With DFT-PBE, we obtain for Ba2ZrTiO6 in P4/mmm (initial symmetry P4/mmm) a calculated minimum direct band gap of 2.307 eV.

With WC, we obtain for BaSr3F8 in R-3m (+0.5% (0001) biaxial strain) a calculated minimum direct band gap of 6.950 eV.

Calculations on HfZrSiGeO8 in I-4m2 (+3% uniaxial strain along [110]) with HSE06@PBE yield a calculated minimum direct band gap of 6.592 eV.

Calculations on Ba2NF in P-3m1 (+1.5% (0001) biaxial strain) with DFT-PBE yield a calculated minimum direct band gap of 1.635 eV.

Calculations on GeS2 in Ibam (+2.4% biaxial strain in the (001) plane, other dimensions held) with HSE06+D3(BJ) yield a calculated minimum direct band gap of 3.289 eV.

With DFT-PBE, we obtain for SrCaHf2O6 in I-42m a calculated minimum direct band gap of 4.194 eV.

Calculations on yttrium fluoride in Immm with DFT (LDA) yield a calculated minimum direct band gap of 7.151 eV.

With GW (G0W0 from LDA), we obtain for zinc-blende ZnS (-2% (111) biaxial strain) a calculated minimum direct band gap of 3.206 eV. Measurements on unstrained ZnS (cubic, F-43m) find a band gap of 3.8 eV (single crystal).

With PBE0, we obtain for K2AgBr3 in P-3m1 (on the lattice of K2AgCl3) a calculated minimum direct band gap of 4.441 eV.

Calculations on Ca2CdSnF8 in P4mm with DFT (LDA) yield a calculated minimum direct band gap of 3.075 eV.

Calculations on BaSc2ZrO6 in R32 with HSE03 yield a calculated minimum direct band gap of 4.279 eV.

Calculations on titanium dioxide in P3_221 with DFT-r2SCAN yield a calculated minimum direct band gap of 3.821 eV. In experiments on TiO2 (anatase, I41/amd), the smallest direct gap is 3.5 eV.

With HSE06@PBE, we obtain for LaPb2TaO6 in C2/m (+2.4% (001) biaxial strain) a calculated minimum direct band gap of 3.057 eV.

Calculations on zinc-blende InP in F-43m (-1.5% uniaxial strain along [110], other dimensions held) with PBE0 yield a calculated minimum direct band gap of 2.028 eV. Experiment gives unstrained InP (zincblende, F-43m) a band gap of 1.42 eV.

With GW (G0W0 from PBE), we obtain for InScN2 in P3m1 (-1% (0001) biaxial strain) a calculated minimum direct band gap of 2.181 eV.

With PBE0@PBE, we obtain for Ga3AlSbPAs2 in Pm (+1.5% (001) biaxial strain) a calculated minimum direct band gap of 1.825 eV.

Calculations on MgZnSn4O10 in Amm2 (+2% biaxial strain in the (001) plane, other dimensions held) with DFT-r2SCAN yield a calculated minimum direct band gap of 1.964 eV.

With DFT-PBEsol, we obtain for GeZrO4 in Pmn2_1 (fixed HfZrO4 cell) a calculated minimum direct band gap of 1.088 eV.

With DFT-r2SCAN, we obtain for BaSrHfTiO6 in F-43m (on the lattice of BaSrHfZrO6) a calculated minimum direct band gap of 2.675 eV.

Calculations on a 2D slab of Bi3SbTe6 (biaxial strain ε∥ = -1.5%) with DFT-r2SCAN yield a calculated minimum direct band gap of 1.339 eV.

With HSE03, we obtain for Pb3ZnS2Se2 in Cm a calculated minimum direct band gap of 1.848 eV.

Calculations on CuPt-ordered In2PAs in R3m with B3LYP yield a calculated minimum direct band gap of 1.046 eV.

Calculations on SnGeTe2 in Pmc2_1 with DFT (LDA) (remark: doubtful: the gap is so narrow that the bands may be crossed or inverted) yield a calculated minimum direct band gap of 0.388 eV.

With HSE06@PBE, we obtain for GaBi3Al4O12 in R3 a calculated minimum direct band gap of 3.887 eV.

With SCAN, we obtain for Ag4TeO5 in P-1 a calculated minimum direct band gap of 0.278 eV.

With r2SCAN0, we obtain for CaMgCl4 in C2/m ([010] axis strained uniaxially by -1%) a calculated minimum direct band gap of 7.648 eV.

Calculations on ZnSiN2 in P3m1 (at 5 GPa) with PBE0@PBE yield a calculated minimum direct band gap of 3.138 eV.

With HSE06@PBE, we obtain for SrAl6HfO12 in C2 (+0.75% biaxial strain in the (001) plane) a calculated minimum direct band gap of 5.222 eV.

With PBE0, we obtain for cubic strontium titanate in Pm-3m (-1% (110) biaxial strain) a calculated minimum direct band gap of 4.320 eV. Experiment gives unstrained SrTiO3 (cubic perovskite, Pm-3m) a smallest direct gap of 3.75 eV (Γ-Γ).

With TPSS, we obtain for FeSi-type RuSi in P213 (+3% biaxial strain in the (001) plane) (remark: doubtful: the gap is so narrow that the bands may be crossed or inverted) a calculated minimum direct band gap of 0.295 eV. Experimentally, unstrained RuSi (P213) has a band gap of 0.26 eV (electrical transport).

Calculations on InGaN2 in P3m1 (-1.5% (11-20) biaxial strain) with WC yield a calculated minimum direct band gap of 0.202 eV. When In0.5Ga0.5N (alloy, wurtzite, P63mc) is measured, the band gap is 1.75 eV (film, 295 K, optical absorption).

Calculations on elpasolite CLLC with vdW-DF-cx yield a calculated minimum direct band gap of 4.698 eV.